With DFT-HSE06, we obtain for V2CSi in Pmn2_1, orthorhombic a calculated band-gap energy of 0.00 eV.

Calculations on aluminum orthophosphate in P2_1, monoclinic (+2.4% biaxial (001) strain at constant perpendicular cell length) with DFT-HSE06 yield a calculated band-gap energy of 7.21 eV. In the lab, unstrained AlPO4 (phase not stated) shows an optical gap of 8.1 eV.

With DFT-HSE06, we obtain for LaRu2Si2N in I4/mmm, tetragonal (under uniaxial strain of +1.5% in the [110] direction) a calculated band-gap energy of 0.00 eV.

With HSE03, we obtain for NbPt2Ge3 in Pm a calculated band-gap energy of 0.00 eV.

Calculations on ordered Si0.5Ge0.5 in P2_1, monoclinic with MGGAC yield a calculated band-gap energy of 1.70 eV. Experiment gives Si0.5Ge0.5 (alloy, amorphous) an optical gap of 1.43 eV (film, hydrogenated a-Si,Ge:H, about 50 at.% Ge, magnetron sputtered, Tauc plot).

Calculations on Fr2ZnCdI6 in P-3m1, trigonal with DD-r2SCANH yield a calculated band-gap energy of 3.97 eV.

Calculations on In2GaPAs2 in Imm2, orthorhombic with r2SCAN0 yield a calculated band-gap energy of 1.61 eV.

With DFT-HSE06, we obtain for ZnInAlS4 in I-4, tetragonal (+3% equibiaxial strain in (100)) a calculated band-gap energy of 3.13 eV.

With DFT-HSE06, we obtain for Ga2Al4N3As3 in Pmm2, orthorhombic (remark: doubtful) a calculated band-gap energy of 0.30 eV.

With r2SCAN+rVV10, we obtain for AgMnInTe3 in P1, triclinic (-3% equibiaxial strain in (100)) a calculated band-gap energy of 0.83 eV.

Calculations on InBr2I in P6_3/mmc, hexagonal with DFT-HSE06 yield a calculated band-gap energy of 1.84 eV.

Calculations on ordered SnSe0.25S0.75 in Cm, monoclinic with HLE16 yield a calculated band-gap energy of 1.67 eV. In the lab, SnSe0.25S0.75 (alloy, orthorhombic, Pnma) shows a smallest direct gap of 1.2 eV (film, UV-Vis transmission).

With DFT-r2SCAN, we obtain for CaZn3S4 in Amm2, orthorhombic a calculated band-gap energy of 2.45 eV.

Calculations on Rb2MnGeS4 in I-42m, tetragonal (fixed Rb2MnSnS4 cell) with DFT-PBEsol yield a calculated band-gap energy of 1.06 eV.

Calculations on TiNiSi4 in P4/mmm, tetragonal (+1.6% equibiaxial strain in (100)) with SCAN+rVV10 yield a calculated band-gap energy of 0.00 eV.

Calculations on Nb2CP2 in C2/m, monoclinic with HSE06+D3(BJ) yield a calculated band-gap energy of 0.00 eV.

With DFT-HSE06, we obtain for WMoGeSi3 in Cm, monoclinic a calculated band-gap energy of 0.00 eV.

Calculations on Co3Al2Ge2 in Immm with SOGGA yield a calculated band-gap energy of 0.00 eV.

Calculations on V2Fe in P-3m1, trigonal (at 7.5 GPa) with HISS yield a calculated band-gap energy of 0.00 eV.

With DFT-HSE06, we obtain for RhNiZn2 in I4/mmm, tetragonal a calculated band-gap energy of 0.00 eV.

Calculations on Pb2HgSSe2 in P3m1 with HISS+SOC yield a calculated band-gap energy of 1.23 eV.

With LAK, we obtain for Mg2ScSn in P4/mmm, tetragonal (at 2 GPa) a calculated band-gap energy of 0.00 eV.

Calculations on InGa3AlSb5 in R3m with HISS yield a calculated band-gap energy of 0.70 eV.

Calculations on Mo6PtAg in Pm-3, cubic with DFT-HSE06 yield a calculated band-gap energy of 0.00 eV.

Calculations on Ag2HgGeTe4 in I-42m with MS2 yield a calculated band-gap energy of 0.00 eV.

Calculations on MgAg2SnSe4 in I-4 with GW (G₀W₀@r2SCAN) yield a calculated band-gap energy of 1.31 eV.

With HSEsol+SOC, we obtain for Rh4Sn3Pb5 in P-43m, cubic (under uniaxial strain of -1.2% in the [110] direction) a calculated band-gap energy of 0.00 eV.

Calculations on Cs3KAu2P2 in Pm, monoclinic (fixed Cs3KAg2P2 cell) with vdW-DF yield a calculated band-gap energy of 0.97 eV.

With DFT-PBEsol, we obtain for BaAgI2Br in C2, monoclinic a calculated band-gap energy of 2.61 eV.

Calculations on GaBNAs in P-6m2, hexagonal (at 0.5 GPa) with HSE06+D3 (remark: doubtful: two programs disagree under rev-vdW-DF2) yield a calculated band-gap energy of 0.47 eV.

With LAK, we obtain for Nb2AsP in Imm2 a calculated band-gap energy of 0.00 eV.

Calculations on zinc orthosilicate in I-42m, tetragonal with DD-r2SCANH yield a calculated band-gap energy of 6.48 eV. In the lab, Zn2SiO4 (willemite, R-3) shows a band gap of 5.4 eV.